DFT results

At the r2SCAN+rVV10 level, Cd<sub>3</sub>PCl<sub>3</sub> [Pnma] shows a cell volume per atom of 25.7 Å^3/atom. In experiments on Cd3PCl3 (P-3m1), the volume is 25.71 Å³/atom (diffraction).
At the DFT-r2SCAN level, intermetallic TaRu<sub>5</sub>Ga<sub>4</sub> [P4/mmm] shows a cell volume per atom of 14.0 Å^3/atom.
At the DFT-r2SCAN level, rubidium tin fluoride (Rb<sub>2</sub>SnF<sub>8</sub>) [C2/m] shows a cell volume per atom of 18.4 Å^3/atom.
At the DFT-r2SCAN level, europium uranium nitride (EuU<sub>4</sub>N<sub>5</sub>) [R-3m] shows a cell volume per atom of 15.1 Å^3/atom.
According to DFT-r2SCAN, intermetallic Cr<sub>2</sub>MnCo<sub>5</sub> [I4/mmm] has a cell volume per atom of 11.8 Å^3/atom.
According to DFT-r2SCAN, BaSrCa2Au4 [R-3m] has a cell volume per atom of 28.3 Å^3/atom.
At the DFT-r2SCAN level, intermetallic LaAu<sub>3</sub>Al<sub>2</sub> [Cmcm] shows a cell volume per atom of 20.5 Å^3/atom.
According to DFT-r2SCAN, intermetallic Ti<sub>2</sub>VAl [Cmcm] has a cell volume per atom of 16.1 Å^3/atom.
At the r2SCAN+U level, magnesium cobalt manganese oxide (MgCoMnO<sub>4</sub>) [P2/m] shows a cell volume per atom of 10.5 Å^3/atom.
At the r2SCAN+U level, nickel rhodium fluoride (NiRhF<sub>6</sub>) [R-3] shows a cell volume per atom of 11.9 Å^3/atom.
At the r2SCAN+rVV10 level, C<sub>4</sub>H<sub>12</sub>AlLi [P2<sub>1</sub>/c] shows a cell volume per atom of 9.1 Å^3/atom. Measurements on C4H12AlLi (P21/c) find a volume of 9.75 Å³/atom (100 K, diffraction).
According to r2SCAN+rVV10, C<sub>6</sub>H<sub>14</sub>N<sub>2</sub>O<sub>10</sub> [P-1] has a cell volume per atom of 8.1 Å^3/atom. In experiments on it, the volume is 8.50 Å³/atom (93 K, diffraction).
According to DFT-r2SCAN, Sc3Ga2 [I4/mcm] has a cell volume per atom of 20.3 Å^3/atom. In the lab, it shows a volume of 20.35 Å³/atom (diffraction).
At the r2SCAN+U level, strontium cerium tantalum oxide (Sr<sub>2</sub>CeTaO<sub>6</sub>) [P2<sub>1</sub>/c] shows a cell volume per atom of 14.9 Å^3/atom.
According to DFT-r2SCAN, sodium lutetium oxide (NaLuO<sub>2</sub>) [R-3m] has a cell volume per atom of 13.1 Å^3/atom.
According to DFT-r2SCAN, intermetallic Ta<sub>2</sub>CuZn<sub>3</sub> [P6<sub>3</sub>/mmc] has a cell volume per atom of 14.3 Å^3/atom.